Computed values

When the (100) surface of matlockite-type BaFCl (film 4.4 angstroms in thickness) is calculated with r²SCAN, the theoretical energy gap is 6.32 eV.
We ran GGA-PBEsol on DyBiV2O8 [I-4m2] and found that its theoretical energy gap is 0.00 eV. When DyBiV2O8 (alloy, I41/amd) is measured, the band gap is 2.66 eV (diffuse reflectance).
When the (110) surface of tetragonal AgAlO₂ [I4̄2d] (film 5.2 angstroms in thickness) is calculated with HISS, the theoretical energy gap is 3.63 eV. In experiments on bulk AgAlO2 (orthorhombic β, Pna21), the band gap is 2.95 eV.
We ran PBEsol+SOC on the (100) surface of monoclinic CrCo₅ [C2/m] (film 3.7 angstroms in thickness) (remark: doubtful) and found that its theoretical energy gap is 0.00 eV.
When the (010) surface of TiNi2CuAl2 [Amm2] (6.3 Å film) is calculated with HISS, the theoretical energy gap is 0.00 eV.
We ran MS-B86bl on tetragonal Mg₂AuSn [P4/mmm] and found that its theoretical energy gap is 0.00 eV.
We ran HSE12 on the (010) surface of monoclinic Fe₂Pt₂PdNi [Cm] (film 7.6 angstroms in thickness) and found that its theoretical energy gap is 0.00 eV.
We ran HSE06 on the (101) surface of tetragonal Sc₂BiO₂ [I4/mmm] (film 3.5 angstroms in thickness) and found that its theoretical energy gap is 0.00 eV.
We ran HSE06 on monoclinic SnGeSe₂S [P2₁] and found that its theoretical energy gap is 1.70 eV.
When a sheet of SnGeS2Se2 [P21/m] (4 layers) is calculated with HSE06, the theoretical energy gap is 1.10 eV.
We ran r2SCAN+rVV10 on rhombohedral ZnPS₃ [R3̄] and found that its theoretical energy gap is 2.61 eV. Measurements on ZnPS3 (C2/m) find a band gap of 3.4 eV.
When SnGe5Si5C [Cm] is calculated with HSE06, the theoretical energy gap is 0.00 eV.
When tetragonal WPt₈ [I4/mmm] is calculated with rSCAN, the theoretical energy gap is 0.00 eV.
We ran HSE06 on orthorhombic TiVO₄ [Pmc2₁] and found that its theoretical energy gap is 2.14 eV.
We ran HSEsol on the (001) surface of MnIr4 [I4/m] (5.7 Å film) (remark: not the ground state) and found that its theoretical energy gap is 0.00 eV.
When a (110)-oriented film of NbO (approx. thickness 10 Å, Ta instead of the outermost Nb) is calculated with GGA-PBEsol, the theoretical energy gap is 0.00 eV.
When the (010) surface of monoclinic Na₆CdGe₂ [C2/m] (film 7.8 angstroms in thickness) is calculated with r²SCAN, the theoretical energy gap is 0.00 eV.
When Pu2Rh2In [P4/mbm] is calculated with HSE06, the theoretical energy gap is 0.00 eV.
When trigonal CdCo₂F₆ [P3̄1m] is calculated with BLYP, the theoretical energy gap is 0.32 eV.
We ran HSE06 on the (100) surface of orthorhombic Pt₂PdB [Cmcm] (film 8.4 angstroms in thickness) and found that its theoretical energy gap is 0.00 eV.
When Ba3AsClBr2 [P4/mmm] is calculated with HSE06, the theoretical energy gap is 1.58 eV.
We ran r²SCAN on monoclinic Ru₂RhCo₂Al₅ [Pm] and found that its theoretical energy gap is 0.00 eV.
We ran r²SCAN on the (001) surface of monoclinic Ni₃In₄ [C2/m] (film 9.8 angstroms in thickness) and found that its theoretical energy gap is 0.00 eV.
When the (100) surface of tetragonal YIr₂GaSi [P4/nmm] (film 10.2 angstroms in thickness) is calculated with HSE12s, the theoretical energy gap is 0.00 eV.